Calculated properties

Mo4 Nb2 Ti1 (R3m) by PET-OMAD-S (machine-learned potential) => volume 16.5 Å³/atom
Sc2Cu2Ga (P4/mbm), +1.2% uniaxial strain along [110] by PBEsol => uniaxial stress, positive in tension 1.116 GPa
Ge2 O7 Sc1 Y1 (C2) by MACE-MPA-0+D3(BJ) (machine-learned potential) => shear modulus (Hill average) 42.10 GPa, Young's modulus (Hill average) 114.0 GPa, Poisson's ratio (Hill average) 0.354, longitudinal speed of sound in a polycrystal 6.479 km/s, transverse speed of sound in a polycrystal 3.077 km/s, elastic Debye temperature 435.2 K
In5 Pd1 Y3 (P-62m), [1-100] axis strained by +1.5%, remaining dimensions unchanged by r2SCAN => density of states within about 0.2 eV of the Fermi level 0.301 states/eV per atom, energy relative to the unstrained cell 2.084 meV/atom, uniaxial stress, positive in tension 1.831 GPa
Co2Pt2Ni3Al7 (P4/mmm), +2% biaxial strain in the (001) plane, other dimensions held by r2SCAN => density of states within about 0.4 eV of the Fermi level 0.465 states/eV per atom
Cd1 Co1 Sc3 (P6₃/mmc) by MACE-MPA-0 (machine-learned potential) => shear modulus (Hill average) 23.42 GPa, Young's modulus (Hill average) 60.11 GPa, elastic constant C11 71.26 GPa, elastic constant C12 30.71 GPa, elastic constant C13 31.94 GPa, elastic constant C33 85.93 GPa
Ge1 Y1 Zr1 (P4/nmm) by r2SCAN+SOC (remark: doubtful: it includes the strain energy of another functional's geometry) => energy of formation -0.83 eV/atom
In2 Lu1 Mg1 Pd4 (R-3m), [0001] axis strained by +1.5%, remaining dimensions unchanged by PBEsol => density of states within about 0.2 eV of the Fermi level 0.376 states/eV per atom, energy relative to the unstrained cell 2.373 meV/atom, uniaxial stress, positive in tension 2.893 GPa
Cd1 Pd2 Pt1 (P4/mmm) by r2SCAN => elastic Debye temperature 238.1 K
Ag4 Au3 Cu2 In3 (P3m1) by HSE06 => density of states within about 0.4 eV of the Fermi level 0.229 states/eV per atom
Ni1 Pt1 (Pmmn), uniaxial strain ε = +1% along [001] by PBEsol => density of states within about 0.2 eV of the Fermi level 1.546 states/eV per atom, spin polarisation near the Fermi level -55.46 %, largest spin moment on one atom 0.734 μB, magnetocrystalline anisotropy (positive for an easy axis) 0.591 meV/atom, magnetocrystalline anisotropy per volume (positive for an easy axis) 7.309 MJ/m³, orbital moment of the most magnetic element 0.023 μB; vs lab value: unstrained Ni0.5Pt0.5 (alloy, Fm-3m): ordered moment 0.28 μB (for Ni, magnetic diffuse neutron scattering)
Ge5 Si1 Sn6 (P3m1), under biaxial strain of -2.4% in the (0001) plane, other dimensions fixed by r2SCAN => mean distance to the nearest neighbour 2.577 Å, shortest distance from Ge to its first shell of neighbours 2.471 Å, longest distance from Ge to its first shell of neighbours 2.634 Å
RuCuZn2 (P4/mmm) by r2SCAN => energy of formation -0.13 eV/atom
Co3 Mo1 W2 (Pmm2) by r2SCAN => energy of formation 0.31 eV/atom
Al1 B2 Lu1 O6 (R-3), (0001)-plane biaxial strain: +2.4% by MACE-MPA-0 (machine-learned potential) => volume 9.8 Å³/atom
C20H10N4O2 (P-1), at 4 GPa by HSE06+D3(BJ) => theoretical smallest direct gap 1.698 eV, hole mass (harmonic mean over directions) 2.224 m_e